* ilmenite-type MgMnO3: DFT (PBE) volume 10 Å³ per atom
* rhombohedral (H3O)IO3 in R3c: r2SCAN+D4 volume 10 Å³ per atom
* Mn2CoAs2 in Ibam: DFT (r2SCAN) volume 16 Å³ per atom
* triclinic CuCdBS3 in P1: HSEsol volume 17 Å³ per atom
* orthorhombic RbCu2Br3 in Cmcm: r2SCAN+rVV10 volume 27 Å³ per atom
* CsKBa2F6 in P21/m: DFT (r2SCAN) volume 20 Å³ per atom
* monoclinic SrLaFeSnO6 in Pc: r2SCAN+U volume 13 Å³ per atom
* Yb2LuO2(BO3) in P2/m: DFT (r2SCAN) volume 13 Å³ per atom
* tetragonal Pb2TiSnO6 in P4mm: r2SCANh volume 13 Å³ per atom
* orthorhombic Ni9O10 in Pmmm: r2SCAN+U volume 9 Å³ per atom
* monoclinic manganese selenite in Cc: r2SCAN+U volume 15 Å³ per atom [observed: MnSeO3 (P21/c): volume 14.35 Å³/atom (293 K, diffraction)]
* NaCl-type thallium bromide: vdW-DF-cx volume 36 Å³ per atom [observed: TlBr (Pm-3m): volume 31.52 Å³/atom (diffraction)]
* tetragonal BaTiN2 in I-42d: HSEsol volume 16 Å³ per atom
* Hf3N4 in Fd-3m: DFT (PBE) volume 13 Å³ per atom [observed: Hf3N4 (I-43d): volume 10.75 Å³/atom (diffraction)]
* hexagonal TlFeO3 in P63/mmc: DFT (r2SCAN) volume 12 Å³ per atom [observed: TlFeO3 (Pnma): volume 11.28 Å³/atom (diffraction)]
* monoclinic K2ZnNi3Se4 in C2: r2SCAN+rVV10 volume 21 Å³ per atom